monoclinic Rb3LiAg2Bi2 [Pm, #6] was studied in PBEsol, where its bulk elastic modulus equals 16 GPa.
CaB6 [Pm-3m] was studied in LDA, where its bulk elastic modulus equals 162 GPa. Experiment gives it a bulk modulus of 170 GPa (powder, synchrotron XRD in a diamond anvil cell at room temperature).
Within PET-OMat-S (machine-learned potential), trigonal SrCaNI [P-3m1, #164] is found to have a bulk elastic modulus of 45 GPa.
Within r²SCAN, tetragonal Hf4Ru5Li [P4/mmm, #123] (constrained to the Hf4Ru5Zn lattice) is found to have a bulk elastic modulus of 164 GPa.
orthorhombic Fr8Pd4SbP3 [Imm2, #44] was studied in PET-MAD-S 1.6 (machine-learned potential), where its bulk elastic modulus equals 22 GPa.
Within SevenNet-l3i5 (machine-learned potential), tetragonal BaSrCa2Sb2O [I4mm, #107] is found to have a bulk elastic modulus of 42 GPa.
cubic YGaCl6 [Fm-3m, #225] was studied in PBEsol, where its bulk elastic modulus equals 45 GPa.
Within PBEsol, tetragonal CrPt4AuP [P4/mmm, #123] is found to have a bulk elastic modulus of 225 GPa.
Within PBEsol, Mo2WGe2 [P4/mbm] (on the lattice of Ti2WGe2) is found to have a bulk elastic modulus of 211 GPa.
Within PET-OMat-S (machine-learned potential), tetragonal Ti6MoFe [I4/mmm, #139] is found to have a bulk elastic modulus of 123 GPa.
rhombohedral AuCd5Ga4 [R-3m, #166] was studied in PBEsol, where its bulk elastic modulus equals 62 GPa.
Within B3LYP, Co2BO3F [R-3c] (remark: not the ground state) is found to have a bulk elastic modulus of 84 GPa.
Within PET-OMat-S (machine-learned potential), orthorhombic LaCrB4 [Cmmm, #65] is found to have a bulk elastic modulus of 176 GPa.
Within PET-OMat-S (machine-learned potential), WAu5 [P-62m] is found to have a bulk elastic modulus of 166 GPa.
Within PET-MAD-S 1.6 (machine-learned potential), NbV3Rh12 [Im-3m] is found to have a bulk elastic modulus of 238 GPa.
Within r²SCAN, TiNi2Pt [P4/mmm] is found to have a bulk elastic modulus of 227 GPa.
Within r2SCAN+D3(BJ), monoclinic TeSe2 [C2, #5] is found to have a bulk elastic modulus of 20 GPa.
hexagonal Y3AuIn5 [P-62m, #189] was studied in r²SCAN, where its bulk elastic modulus equals 70 GPa.
Within PET-OMat-S (machine-learned potential), monoclinic TiSn3S6Se2 [C2, #5] is found to have a bulk elastic modulus of 37 GPa.
Within HSE06, tetragonal Ca2MgAg4Al3 [P-4m2, #115] is found to have a bulk elastic modulus of 57 GPa.
cubic Ba2WInO6 [Fm-3m, #225] (constrained to the Ba2WAlO6 lattice) was studied in PET-MAD-S 1.6 (machine-learned potential), where its bulk elastic modulus equals 271 GPa.
Within PBEsol, tetragonal VFe2Ni5 [I4/mmm, #139] (remark: doubtful) is found to have a bulk elastic modulus of 219 GPa.
hexagonal Ti4CdC3 [P6_3/mmc, #194] was studied in PET-OMAD-S (machine-learned potential), where its bulk elastic modulus equals 146 GPa.
Within r²SCAN, tetragonal TaPd [P4/nmm, #129] is found to have a bulk elastic modulus of 221 GPa.